Computed values

formula & space group & case & expt. & functional & remark & result \\
\hline
2H-carborundum & - & ε_[11$\bar{2}$0] = -2.25%, uniaxial & unstrained SiC (3-layer polytype, F-43m): highest zone-centre phonon 795 cm⁻¹ (Raman) & PBEsol & without LO-TO splitting & highest phonon wavenumber at q = 0 (without LO–TO splitting) 834 cm^-1 \\
K$_3$TaO$_8$ & I$\bar{4}$2m, No. 121 & ε$_{biax}$ = +1.6% in the (001) plane, all other strains zero & - & r2SCAN & doubtful & orientationally averaged effective hole mass (harmonic average) 4.156 m0 \\
WTi$_3$O$_8$ & Cmmm, No. 65 & - & - & r2SCAN & - & magnetic moment per atom 0.16 Bohr magnetons per atom \\
Cd$_3$PAs & P$\bar{6}$m2, No. 187 & - & - & PBEsol & - & ρ$_{calc}$ 5.874 g/cm^3; mean nearest-neighbor separation 2.577 Å; unit-cell parameter a 4.302 Å; length of lattice vector c 7.815 Å; first-shell ⟨d⟩ at the Cd site 2.693 Å \\
Cr$_3$GaN & Pm$\bar{3}$m, No. 221 & lattice parameters set to Co$_3$GaN values & - & PET-OMat-S (machine-learned potential) & without LO-TO splitting & highest phonon wavenumber at q = 0 (without LO–TO splitting) 732 cm^-1 \\
LaAlTa2O8 & C2 & - & - & MACE-MPA-0 (machine-learned potential) & - & bulk modulus K 91 GPa \\
NbCo$_2$ & Fd$\bar{3}$m, No. 227 & - & volume 12.95 Å³/atom (diffraction) & PBEsol & - & volume per atom 12.2 Å³/atom \\
Al$_2$B$_3$N$_3$P$_2$ & Cm, No. 8 & - & - & PBE & - & volume per atom 10.2 Å³/atom \\
Pd$_3$In$_5$Al & P3m1, No. 156 & - & - & PBE & - & mean density of states in a window of roughly ±0.2 eV centred on E$_F$ 0.358 states/eV per atom \\
ordered Hf$_{0.4}$Ti$_{0.6}$N & C2/m, No. 12 & - & - & SCAN & - & mean density of states in a window of roughly ±0.2 eV centred on E$_F$ 0.401 states/eV per atom \\
In$_6$GaAlN$_8$ & Pm, No. 6 & 9 GPa & - & PBE & doubtful: the gap is so narrow that the bands may be inverted & CBM effective mass 0.04 m0 \\
TiSnS$_4$ & - & isolated sheet, in-plane ε$_{xx}$ = ε$_{yy}$ = +3% & - & PBE & - & VBM depth below vacuum 6.61 eV \\